Simulation summary

Formula & Symmetry & experiment & Method & Result \\
\hline
intermetallic ScLuZr$_{6}$ & P$\bar{6}$m2 & - & r2SCAN meta-GGA & density 6.618 g/cm³; mean distance to the nearest neighbour 3.196 Å; lattice constant a 6.567 Å; lattice constant c 5.155 Å; mean distance from the Lu site to its 12 nearest neighbours 3.249 Å \\
intermetallic CrAu$_{4}$ & I4/m & - & GGA-PBEsol & density 16.98 g/cm³; mean distance to the nearest neighbour 2.823 Å; lattice constant a 6.410 Å; lattice constant c 3.999 Å; mean distance from the Au site to its 12 nearest neighbours 2.856 Å \\
lead silicide (Pb$_{4}$Si$_{3}$) & R3m & - & r2SCAN meta-GGA & density 6.926 g/cm³; mean distance to the nearest neighbour 2.688 Å; lattice constant a 4.236 Å; lattice constant c 84.51 Å; mean distance from the Pb site to its 4 nearest neighbours 2.907 Å \\
C$_{6}$H$_{18}$N$_{8}$O$_{6}$Te$_{2}$ & P$\bar{1}$ & - & r2SCAN+D3(BJ) & density 2.384 g/cm³; mean distance to the nearest neighbour 1.131 Å; lattice constant c 8.196 Å; mean distance from the Te site to its first shell of neighbours 2.059 Å \\
BaCuSF & P4/nmm & a = 4.123, c = 9.033 Å & GGA-PBEsol & density 5.736 g/cm³; mean distance to the nearest neighbour 2.490 Å; lattice constant a 4.037 Å; lattice constant c 8.951 Å; mean distance from the S site to its 4 nearest neighbours 2.396 Å \\
iron tungsten phosphide (FeWP$_{2}$) & P$\bar{6}$m2 & - & r2SCAN meta-GGA & density 9.601 g/cm³; mean distance to the nearest neighbour 2.327 Å; lattice constant a 3.253 Å; lattice constant c 22.78 Å \\
intermetallic RhCu$_{5}$ & Amm2 & - & r2SCAN meta-GGA & density 9.696 g/cm³; mean distance to the nearest neighbour 2.516 Å; lattice constant a 4.210 Å; lattice constant b 2.608 Å; lattice constant c 13.12 Å; shortest distance from Rh to another atom 2.562 Å \\
intermetallic Sr$_{2}$Pd$_{3}$ZnGa$_{4}$ & P$\bar{4}$m2 & - & GGA-PBEsol & density 7.115 g/cm³; mean distance to the nearest neighbour 2.693 Å; lattice constant a 4.366 Å; mean distance from the Pd site to its first shell of neighbours 2.541 Å \\
indium gallium arsenide (In$_{2}$GaAs$_{3}$) & C2/m & - & GGA-PBEsol & density 6.659 g/cm³; mean distance to the nearest neighbour 2.659 Å; lattice constant a 5.669 Å; lattice constant b 5.543 Å; lattice constant c 16.64 Å; β of the conventional cell 90.84 ° \\
Cd$_{3}$HgSeS$_{3}$ & Imm2 & - & HSE06 hybrid DFT & density 5.579 g/cm³; mean distance to the nearest neighbour 2.566 Å; lattice constant a 8.431 Å; lattice constant b 8.442 Å; lattice constant c 11.93 Å \\
In$_{4}$AlP$_{3}$Bi$_{2}$ & I$\bar{4}$m2 & - & r2SCAN meta-GGA & density 5.668 g/cm³; mean distance to the nearest neighbour 2.630 Å; lattice constant a 4.364 Å; lattice constant c 30.69 Å; mean distance from the Bi site to its 4 nearest neighbours 2.784 Å \\
TiC & P-6m2 & TiC (face centered cubic, Fm-3m): density 4.92 g/cm³ & GGA-PBEsol & density 4.730 g/cm³; mean distance to the nearest neighbour 2.194 Å; lattice constant a 3.013 Å; lattice constant c 2.674 Å; mean distance from the Ti site to its 6 nearest neighbours 2.194 Å \\
Gd$_{3}$Te$_{2}$F$_{4}$ & I4/mmm & - & GGA-PBEsol & density 7.816 g/cm³; mean distance to the nearest neighbour 2.604 Å; lattice constant a 4.057 Å; lattice constant c 20.73 Å; mean distance from the Te site to its 9 nearest neighbours 3.264 Å \\
BaPbIrGe2 & I4mm & - & r2SCAN meta-GGA & density 9.513 g/cm³; mean distance to the nearest neighbour 2.743 Å; lattice constant a 4.708 Å; lattice constant c 10.74 Å; mean distance from the Ir site to its 5 nearest neighbours 2.550 Å \\
silver copper oxide (AgCu$_{7}$O$_{4}$) & C2/m & - & r2SCAN meta-GGA & density 6.337 g/cm³; mean distance to the nearest neighbour 1.862 Å; lattice constant a 6.305 Å; lattice constant b 5.862 Å; lattice constant c 8.819 Å; β of the conventional cell 97.46 ° \\
L11 PtCo & R$\bar{3}$m & PtCo (P4/mmm): density 15.5 g/cm³ (equiatomic permanent-magnet alloy) & r2SCAN meta-GGA & density 15.72 g/cm³; mean distance to the nearest neighbour 2.646 Å; lattice constant a 2.688 Å; lattice constant c 12.86 Å; mean distance from the Co site to its 12 nearest neighbours 2.667 Å \\
CdSbAs & P3m1 & - & GGA-PBEsol & density 7.099 g/cm³; mean distance to the nearest neighbour 2.815 Å; lattice constant a 3.936 Å; lattice constant c 5.388 Å; mean distance from the Cd site to its 6 nearest neighbours 2.952 Å \\
intermetallic Al$_{3}$NiRh & P3m1 & - & r2SCAN meta-GGA & density 5.563 g/cm³; mean distance to the nearest neighbour 2.474 Å; lattice constant a 4.082 Å; lattice constant c 5.017 Å; mean distance from the Rh site to its 11 nearest neighbours 2.600 Å \\
intermetallic La$_{4}$Zn$_{2}$Al & R$\bar{3}$m & - & r2SCAN meta-GGA & density 5.848 g/cm³; mean distance to the nearest neighbour 3.162 Å; lattice constant a 5.254 Å; lattice constant c 25.42 Å; mean distance from the La site to its first shell of neighbours 3.363 Å \\
indium gallium aluminum antimonide (In$_{2}$Ga$_{3}$Al$_{3}$Sb$_{8}$) & P3m1 & - & HSE06 hybrid DFT & density 5.075 g/cm³; mean distance to the nearest neighbour 2.688 Å; lattice constant a 4.406 Å; lattice constant c 29.07 Å; mean distance from the Sb site to its 4 nearest neighbours 2.708 Å \\
Zr2TiNi2Si3 & Cmc21 & - & r2SCAN meta-GGA & density 6.019 g/cm³; mean distance to the nearest neighbour 2.429 Å; lattice constant a 3.770 Å; lattice constant b 9.896 Å; lattice constant c 12.78 Å; mean distance from the Ni site to its 4 nearest neighbours 2.318 Å \\
cesium manganese fluoride (Cs$_{2}$MnF$_{4}$) & I4/mmm & a = 4.31, c = 14.63 Å (tetragonal, high-temperature form, X-ray powder diffraction) & r2SCAN meta-GGA & density 4.783 g/cm³; mean distance to the nearest neighbour 2.390 Å; lattice constant a 4.336 Å; lattice constant c 14.65 Å; mean distance from the Mn site to its 6 nearest neighbours 2.142 Å \\
Hg$_{2}$Al$_{2}$SeTe$_{3}$ & C2 & - & r2SCAN meta-GGA & density 6.215 g/cm³; mean distance to the nearest neighbour 2.622 Å; lattice constant a 11.60 Å; lattice constant b 7.255 Å; lattice constant c 7.111 Å; β of the conventional cell 125.1 ° \\
La3HgO & Pm-3m & - & r2SCAN meta-GGA & density 8.171 g/cm³; mean distance to the nearest neighbour 2.734 Å; lattice constant a 5.049 Å; mean distance from the Hg site to its 12 nearest neighbours 3.570 Å \\